crystal, space group, method, result, experiment
Sr₂Ag₅Al₅, Pmmm, r²SCAN, energy of formation -0.3 eV/atom, -
SrAl₂SiO₃N₂, P2₁2₁2₁, r2SCANh, energy of formation -2.6 eV/atom, -
tin hexaselenohypodiphosphate (Sn₂P₂Se₆), Pc, r2SCAN+rVV10, volume 26 Å³/atom, Sn2P2Se6 (P21/c): volume = 25.23 Å³/atom (diffraction)
Tl₂CeCu₂Se₄, C2/m, r²SCAN, volume 25 Å³/atom, -